PBEsol predicts that Nb2MnRu3 (P4/mmm) has a near-Fermi-level density of states (DOS, window half-width ≈ 0.4 eV) of 0.772 states/eV per atom, a spin polarization around the Fermi energy of 12.41 % and a largest on-site spin moment of 3.516 Bohr magnetons. r2SCAN gives the point defect Pb(Bi) in PtPd4Bi (C2/m) (sublattice concentration 1/6) a unit-cell edge length a of 4.941 Å, a b-axis length of 8.591 Å, a length of lattice vector c of 4.893 Å, an average nearest-neighbor distance at the 12-coordinate dopant site of 2.852 Å and a relative change in volume per atom of -0.216 %. vdW-DF-C09 predicts that V4SnC2Se (P-6m2) has a near-Fermi-level density of states (DOS, window half-width ≈ 0.4 eV) of 0.744 states/eV per atom. WC predicts that Sc4TiSb5 (I4/mmm) has a near-Fermi-level density of states (DOS, window half-width ≈ 0.2 eV) of 0.413 states/eV per atom. DD-PBE0 predicts that the point defect Ni(P) in wurtzite-derived Zn2PN3 (25% Ni substitution) has a calculated largest spacing between adjacent energy levels near the Fermi level of 2.035 eV, a calculated E_LUMO − E_HOMO of 1.141 eV, a M_tot per cell of 1 Bohr magnetons and a largest on-site spin moment of 0.727 Bohr magnetons. When undoped Zn2PN3 (Cmc21) is measured, the band gap is 4.2 eV (powder, N K-edge X-ray emission and absorption spectroscopy). PBEsol gives NbRuCoAg (Pmmm) a heat of formation of 0.10 eV atom⁻¹. vdW-DF-C09 predicts that Cd3SnS2TeSe (Pmm2) (remark: doubtful: it includes the strain energy of another functional's geometry) has a formation energy referenced to the Pmm2 phases of Cd3SnS2Se2 and Cd3SnS2Te2 of 6.543 meV/atom. HSE06 predicts that the point defect V(Cd)⁰ (site 2 of 2) in Cd3SnTe4 (I-42m) (32-atom supercell, referenced to the pure elements) (remark: doubtful: it includes the strain energy of another functional's geometry) has an energy of formation of 1.44 eV. r2SCAN predicts that a neutral Zn vacancy (site 1 of 4) in Mg3HgZn4Te8 (P3m1) (48-atom cell) has a mean outward displacement of first-shell atoms from the defect site of -0.014 Å and a displacement d_max of the most displaced host atom of 0.147 Å. r2SCAN+D3(BJ) gives Hf substituting for In in ZnInAlTe4 (I-4) (1 in 5) a M_tot per cell of 1 Bohr magnetons and a largest on-site spin moment of 0.517 Bohr magnetons. PBEsol gives K3Cd3OCl8 (P1) (close pair) a M_tot per cell of 2 Bohr magnetons, a largest on-site spin moment of 0.839 Bohr magnetons and a defect pairing energy (negative when pairing is favourable) of -0.098 eV. HISS predicts that the (11-20) surface of NaSe (P63/mmc) (11.6 Å film) (remark: doubtful: it includes the strain energy of another functional's geometry) has a surface energy per unit area of 0.36 J m⁻². PBEsol predicts that the Y3C2(11-20) surface (P-3m1) (7.2 Å thick) (remark: doubtful: the gap is so narrow that the bands may be crossed or inverted) has a calculated electronic band gap of 0.09 eV. PET-MAD-S 1.6 (machine-learned potential) gives Hf2Ti3CN4 (I4mm) a bulk modulus K of 235 GPa. LDA predicts that a sheet of CuC4N2H4Cl2 (C2/m) (3L) has a largest on-site spin moment of 0.469 Bohr magnetons. HSE06 gives the point defect Se(O) (next to 3 Ga) in ZnGa2GeO6 (P-3m1) (sublattice concentration 1/24) a calculated largest spacing between adjacent energy levels near the Fermi level of 1.102 eV and a calculated E_LUMO − E_HOMO of 1.102 eV.